DFT results

VNbO<sub>4</sub> (P2<sub>1</sub>); GGA-PBEsol (remark: doubtful); max. atomic spin moment m<sub>s</sub> 1.315 μB
TiTaO<sub>4</sub> (I4<sub>1</sub>md); LAK; max. atomic spin moment m<sub>s</sub> 0.838 μB
Ag<sub>2</sub>V<sub>2</sub>O<sub>3</sub>Se<sub>3</sub> (R3), under 4 GPa pressure; GGA-PBE (remark: doubtful); max. atomic spin moment m<sub>s</sub> 0.871 μB
CdCl2-type nickel dichloride (R-3m); LDA; max. atomic spin moment m<sub>s</sub> 1.389 μB; vs experimental value: ordered moment = 2.11 μB (CdCl2 type, for Ni)
Ag3MnAs2O8 (C2/c); PBE+U; max. atomic spin moment m<sub>s</sub> 3.920 μB
La<sub>3</sub>Co<sub>4</sub>Si<sub>4</sub> (Immm); GGA-PBE; max. atomic spin moment m<sub>s</sub> 0.310 μB
MnCdTe<sub>2</sub> (R3m), antiferromagnetic order between adjacent (10-11) planes; PBEsol0; max. atomic spin moment m<sub>s</sub> 4.420 μB
Mo<sub>4</sub>InSe<sub>8</sub> (F-43m); HSEsol; max. atomic spin moment m<sub>s</sub> 0.235 μB
manganese monosulfide (R-3m), under uniaxial strain of +1.6% in the [0001] direction, other dimensions fixed; revPBE+U; max. atomic spin moment m<sub>s</sub> 4.526 μB; vs experimental value: unstrained MnS (α, Fm-3m): ordered moment = 5 μB (for Mn, 4.2 K)
CdMnSeTe (P3m1), on the lattice of CdZnSeTe; GGA-PBE; max. atomic spin moment m<sub>s</sub> 4.234 μB
CdMnSe<sub>2</sub> (R3m); BLYP (remark: not the ground state); max. atomic spin moment m<sub>s</sub> 4.228 μB
iron thiogallate (P-42m); r²SCAN (remark: not the ground state); max. atomic spin moment m<sub>s</sub> 3.196 μB
thortveitite-type manganese pyrovanadate; SCAN; max. atomic spin moment m<sub>s</sub> 4.346 μB; vs experimental value: Mn2V2O7 (alpha, triclinic, P-1): ordered moment = 5.19 μB (single crystal, for Mn, 4 K, single-crystal neutron diffraction refinement)
CaMn<sub>3</sub>Si<sub>4</sub>O<sub>12</sub> (Im-3); PBE+U; max. atomic spin moment m<sub>s</sub> 4.630 μB
NaLi<sub>2</sub>VF<sub>6</sub> (P2<sub>1</sub>/c); r²SCAN; max. atomic spin moment m<sub>s</sub> 1.860 μB
BaCaV2O6 (P-6m2); optB88-vdW; max. atomic spin moment m<sub>s</sub> 0.245 μB